{"compound": "Ga4NAs2Sb", "space_group": "Fmm2, No. 42", "method": "HSEsol", "calculated E_gap [eV]": 0.96}
{"compound": "TaPt2", "space_group": "I4/mmm", "method": "HSE", "calculated E_gap [eV]": 0.00}
{"compound": "Ga2Te5 (digallium pentatelluride)", "space_group": "Cmc21, No. 36", "system": "atomically thin sheet, 1-layer slab", "method": "HSE06+D3", "calculated E_gap [eV]": 1.55, "lab value": "Ga2Te5 (I4/m): smallest direct gap 1.36 eV (film, optical absorption corrected for scattering)"}
{"compound": "(100) NaRbS surface", "space_group": "P4/nmm, No. 129", "system": "11.6 Å thin film", "method": "HSE", "calculated E_gap [eV]": 2.71}
{"compound": "(010) ordered Hf0.5Zr1.5N surface", "space_group": "Amm2, No. 38", "system": "3.8 Å thin film", "method": "LDA", "calculated E_gap [eV]": 0.00}
{"compound": "ordered GaTe0.5Se0.5", "space_group": "C2/m, No. 12", "system": "atomically thin sheet, 2-layer slab", "method": "r2SCAN+rVV10", "calculated E_gap [eV]": 1.46, "lab value": "GaTe0.5Se0.5 (alloy, monoclinic, C2/m): band gap 1.8 eV (nanostructure, photoluminescence)"}
{"compound": "ZrCuGe", "space_group": "Pnma", "method": "GGA-PBEsol", "calculated E_gap [eV]": 0.00}
{"compound": "Ca2LaN2", "space_group": "R-3m", "system": "(11-20) surface, 5.5 Å film", "method": "HSE", "calculated E_gap [eV]": 0.00}
{"compound": "PdSr3Ba", "space_group": "I4mm, No. 107", "method": "HSE", "calculated E_gap [eV]": 0.00}
{"compound": "CdZn2S3", "space_group": "Imm2", "method": "GGA-PBEsol", "calculated E_gap [eV]": 1.57}
{"compound": "Co8Mo", "space_group": "I4/mmm, No. 139", "method": "rev-vdW-DF2", "remark": "doubtful", "calculated E_gap [eV]": 0.00}
{"compound": "Ni2Ge3O8", "space_group": "C2/m", "system": "(110) surface, 9.8 Å film", "method": "r2SCAN+rVV10", "calculated E_gap [eV]": 1.79}
{"compound": "ZnSr2PAs", "space_group": "Cmc21, No. 36", "method": "HISS", "calculated E_gap [eV]": 1.54}
{"compound": "(111) CrV surface", "space_group": "Fd-3m, No. 227", "system": "13.3 Å thin film", "method": "MS-B86bl", "calculated E_gap [eV]": 0.00}
{"compound": "ordered ScAs0.5Sb0.5", "space_group": "R-3m, No. 166", "method": "HSEsol", "calculated E_gap [eV]": 0.00}
{"compound": "PtEr", "space_group": "Pnma, No. 62", "method": "HSE", "calculated E_gap [eV]": 0.00}
{"compound": "Si4C3Ge", "space_group": "Pmn21, No. 31", "method": "LDA", "calculated E_gap [eV]": 0.00}
{"compound": "YbAl3 (ytterbium trialuminide)", "system": "(311) thin film, thickness ~8 Å, Pb replacing the outermost Al atoms", "method": "r²SCAN", "calculated E_gap [eV]": 0.00}
{"compound": "Zr4N4BrClI2", "space_group": "Fmm2, No. 42", "method": "LDA", "calculated E_gap [eV]": 1.24}
{"compound": "ZnLiNaO2", "space_group": "C2/m, No. 12", "method": "HISS", "calculated E_gap [eV]": 4.27}
{"compound": "(100) InAuSr surface", "space_group": "Pnma, No. 62", "system": "11.5 Å thin film", "method": "HSE", "calculated E_gap [eV]": 0.00}
{"compound": "Cs4AlGa3H8", "space_group": "Cm", "method": "RS-DDH", "calculated E_gap [eV]": 1.72}
{"compound": "Pb4Mg4Te3SSe4", "space_group": "P1, No. 1", "method": "r2SCANh", "calculated E_gap [eV]": 1.35}
{"compound": "(100) Zn7Cu2La3 surface", "space_group": "C2/m, No. 12", "system": "4.4 Å thin film", "method": "HSE", "calculated E_gap [eV]": 0.00}
{"compound": "(010) K2S2O5 surface", "space_group": "P21/m, No. 11", "system": "9.2 Å thin film", "method": "LDA", "calculated E_gap [eV]": 3.06}
{"compound": "TlLi2Cl3", "system": "(010) thin film, ~8 Å thick, indexed on the ordered crystal's axes, outermost Tl replaced by Cs", "method": "HSE", "calculated E_gap [eV]": 5.21}
{"compound": "Ca3Al2Si2", "space_group": "Immm", "system": "(010) surface, 11.1 Å film", "method": "HSE", "calculated E_gap [eV]": 0.00}
{"compound": "SnTiZn2Na4S2Se6", "space_group": "Cm, No. 8", "method": "r2SCAN0", "calculated E_gap [eV]": 2.54}
{"compound": "CuInS2 (copper indium sulfide)", "system": "(010) thin film, ~8 Å thick, indexed on the ordered crystal's axes, outermost S replaced by Te", "method": "HISS", "calculated E_gap [eV]": 2.28}
{"compound": "In2MnZr2S6", "space_group": "C2/m", "method": "HISS", "remark": "not the ground state", "calculated E_gap [eV]": 1.40}
{"compound": "Ni2W", "system": "(110) thin film, roughly 11 Å in thickness, a {111} face of the cubic parent, outermost nickel substituted with cobalt", "method": "HSE", "calculated E_gap [eV]": 0.00}
{"compound": "MgFr2Se2", "space_group": "Ibam, No. 72", "method": "HSE", "calculated E_gap [eV]": 2.74}